Simulation summary

Q: What does PBEsol give for sulfur-site tellurium (5-fold site) in AlRbS2 (space group Ama2) (1 of 16 replaced)?
A: The computed widest gap near the Fermi level is 2.865 eV and the computed gap between filled and empty levels is 2.865 eV.

Q: What does r²SCAN give for neutral interstitial hydrogen in Sn3Ge3Si (space group Cm) (42-atom supercell, referenced to the pure elements)?
A: The formation energy is 0.9 eV.

Q: What does r2SCAN+rVV10 give for a (10-10) slab of Sn2Al3CoZr3 (space group P-62m) (t_film = 18.1 Å)?
A: The density of states within about 0.2 eV of the Fermi level is 0.389 states/eV per atom, the spin polarisation near the Fermi level is 6.84 % and the largest spin moment on one atom is 1.078 μB.

Measurements on CdS (F-43m) find a volume of 24.81 Å³/atom (diffraction).
Task: estimate the r2SCAN+D3(BJ) result for CdS (space group R3m).
Answer: volume 25 Å³/atom

Task: estimate the LDA result for ordered InP0.5Sb0.5 (space group C2).
Answer: computed band gap 0.0 eV

Task: estimate the HSEsol result for a (110) slab of AlNiGe (space group F-43m) (t_film = 7.9 Å).
Answer: computed band gap 0.0 eV

Q: What does PBEsol+DMFT give for a neutral O vacancy (site 1 of 2) in Ba2CaRuO6 (space group I4/m) (30-atom cell) (remark: not the ground state)?
A: The largest lasting moment of a d shell in the paramagnet is 2.210 μB and the largest instantaneous moment of a d shell is 2.562 μB.

Q: What does HSE06 give for PdPtNi2GeTi (space group P4mm) (remark: doubtful: it includes the strain energy of another functional's geometry)?
A: The energy of mixing from Pd2Ni2GeTi and Pt2Ni2GeTi in the P4mm structure is 23.01 meV/atom.

Q: What does rVV10 give for MoZrS2Te2 (space group Cm)?
A: The volume is 24 Å³/atom.

Task: estimate the r2SCAN+SOC result for BaCoF6 (space group R-3m).
Answer: magnetic moment 0.6 μB/atom

Task: estimate the PBEsol result for RuTaLiSi (space group F-43m).
Answer: computed band gap 0.5 eV

Task: estimate the HSE06 result for a neutral vacancy on the aluminum sublattice (8-fold site) in Al9Ru2Y3 (space group Immm) (28-atom supercell, referenced to the pure elements) (remark: doubtful: it includes the strain energy of another functional's geometry).
Answer: formation energy 2.2 eV

Q: What does PBEsol give for zirconium-site tantalum (site 3 of 3) in AlRu6Zr5 (space group C2/m) (1 of 10 replaced)?
A: The substitution energy is 0.3 eV.

Q: What does PBEsol give for Ti3Pt (space group Pm-3n)?
A: The density of states within about 0.4 eV of the Fermi level is 1.202 states/eV per atom.

Task: estimate the MACE-MPA-0 (machine-learned potential) result for W3Zr3C5 (space group Cm).
Answer: formation energy -0.5 eV/atom

Task: estimate the LDA result for AgIn6Au5Sn3 (space group P1).
Answer: density of states within about 0.4 eV of the Fermi level 0.340 states/eV per atom

Q: What does PBEsol give for the (100) surface of URh2Ge2 (space group P4/nmm) (8.3 Å film) (remark: not the ground state)?
A: The work function is 4.3 eV.

Task: estimate the HSE06 result for the (001) surface of Zr3Au2Zn4 (space group C2/m) (7.0 Å film) (remark: doubtful: it includes the strain energy of another functional's geometry).
Answer: surface energy 1.4 J/m2

Q: What does r²SCAN give for a neutral N-on-C antisite in Nb3CN2 (space group R32) (48-atom cell, from the pure elements)?
A: The formation energy is -1.4 eV.

Q: What does r²SCAN give for selenium-site sulfur in GaLa5Se4 (space group I4/m) (1 of 12 replaced)?
A: The density of states within about 0.4 eV of the Fermi level is 0.451 states/eV per atom.

Q: What does HSE06 give for a neutral O vacancy (4-fold site) in BaMnS2O8 (space group P321) (36-atom cell)?
A: The computed widest gap near the Fermi level is 5.529 eV, the computed gap between filled and empty levels is 5.529 eV, the net spin moment of the cell is 15 μB and the largest spin moment on one atom is 4.447 μB.

Task: estimate the WC result for a (110) film of PdCu4Zn5 (about 8 Å thick) (remark: doubtful).
Answer: density of states within about 0.2 eV of the Fermi level 0.409 states/eV per atom

Task: estimate the HSE06 result for the (11-20) surface of Mg2Cd3S3Se2 (space group R3m) (4.1 Å film).
Answer: surface energy 0.3 J/m2

Q: What does r2SCAN+rVV10 give for a (10-10) slab of Al6ZrSc2 (space group P6/mmm) (t_film = 19.9 Å)?
A: The surface energy is 1.5 J/m2.